Simulation summary

formula	symmetry	case	functional	remark	calculated Eg^dir [eV]	observed
Ba2YGaTe5	Cmc21	-1.2% uniaxial strain along [001]	HSE06@PBE	-	0.903	unstrained Ba2YGaTe5 (Cmc21): band gap 1.08 eV (powder, diffuse reflectance)
rhombohedral antimony(III) iodide	R-3, rhombohedral	under 4 GPa pressure	LDA	-	1.754	SbI3 (R-3) at ambient pressure: band gap 2.2 eV
BaO₆SrZr₂	Fm-3m, cubic	biaxial ε∥ = +1.6%, (111) plane	HSE06@PBE	-	4.920	-
Se₄SnZr	I-4, tetragonal	at the lattice parameters of SnGeSe₄	PBE	-	1.292	-
Al2O3	R-3	-	PBE+D3(BJ)	-	5.899	Al2O3 (α, R-3c): band gap 8.8 eV (300 K)
Ge₅Si₃	P-43m, cubic	-	PBE0	-	1.689	-
cubic perovskite PbSnO3	Pm-3m	started as Pm-3m	GW (G0W0 from PBE)	-	3.775	PbSnO3 (Fd-3m): band gap 2.8 eV (powder, UV-vis diffuse reflectance)
Ag₂KPS₄	I-42m, tetragonal	-	GW (G0W0 from PBE)	-	2.776	-
Bi₂SeTe	P3m1, trigonal	-	PBE+D3(BJ)	doubtful: the gap is so narrow that the bands may be crossed or inverted	0.104	-
CdO₂Sn	P4/nmm, tetragonal	under 1.5 GPa pressure	HSEsol	-	1.892	-
silicon(IV) oxide	I4₁/amd, tetragonal	-	PBEsol	-	6.786	SiO2 (P42/mnm): optical gap 8.75 eV (single crystal, 290 K, optical absorption threshold)
As₅Ga₄In	Imm2, orthorhombic	-	HSE06	-	0.746	Ga0.8In0.2As (alloy, F-43m): band gap 1.13 eV (film, 300 K, direct, epitaxial single crystal on (100) GaAs, n = 1e17 to 1e18 cm-3, electroreflectance)
GeO₆Si₂	C2, monoclinic	-	HSE06@PBE	-	6.853	-
Ba₃O₉SnTi₂	Cmmm, orthorhombic	-	HSEsol	-	3.759	-
AsBrNaY	R3m, rhombohedral	-	GW (G0W0 from PBEsol)	-	3.012	-
rutile hafnium(IV) oxide	P4₂/mnm, tetragonal	biaxial ε∥ = +1.6%, (001) plane	PBEsol	-	3.777	unstrained HfO2 (monoclinic, P21/c): smallest direct gap 5.61 eV (powder, 300 K, diffuse reflectance)
AlAs₂Ga	Cm, monoclinic	under biaxial strain of +1.6% in the (100) plane, other dimensions fixed	HSE06@PBE	-	1.486	-
hexagonal molybdenum(IV) telluride	-	-	optB88-vdW	-	1.008	smallest direct gap 1.06 eV (spectroscopic ellipsometry)
MoTe₄W	P-3m1, trigonal	+2% strain along the [0001] axis, no transverse cell relaxation	HSE06@PBE	-	1.468	-
CdCl₄Mg	C2/m, monoclinic	-	HSE06@PBE	-	5.445	-
HfO₂PbS	P4/mmm, tetragonal	under 12 GPa pressure	optB86b-vdW	-	1.333	-
GeS₆SiSn	Cc, monoclinic	biaxial ε∥ = -1%, (001) plane	PBE	-	1.847	-
Al4AsP3	P-43m	-	HSE06@PBE	-	1.972	-
hafnium zirconate	P-4m2, tetragonal	under biaxial strain of +2.4% in the (001) plane, other dimensions fixed	GW (G0W0 from PBE)	-	5.498	-
Mo3WS8	Imm2	+0.5% biaxial strain in the (010) plane	PBE+D3(BJ)	-	1.511	-
ferroelectric lithium metaniobate	R3c, rhombohedral	under 1.5 GPa pressure	PBE	-	3.386	LiNbO3 (R3c) at ambient pressure: smallest direct gap 4.0 eV (single crystal, 298 K, direct transition)
Ca₂HfO₆Zr	Fm-3m, cubic	at the lattice parameters of Pb₂HfZrO₆	HSEsol	-	4.929	-
perovskite NO₂SrTa	-	biaxial ε∥ = +1.5%, (100) plane	PBE	-	1.046	unstrained NO2SrTa (tetragonal perovskite, I4/mcm): band gap 2.1 eV (powder, diffuse reflectance)
GeSeSnTe	Pm, monoclinic	+1.6% [010] uniaxial strain	GW (G0W0 from PBE)	-	0.760	-
InBN2	R3m	-	PBEsol	-	0.824	-
Pb₃STe₅Zn₃	P3m1, trigonal	-	LDA	-	1.169	-
cassiterite (tin(IV) oxide)	-	biaxial ε∥ = -1.5%, (001) plane	PBE0	-	3.238	unstrained SnO2 (P42/mnm): band gap 3.62 eV (300 K)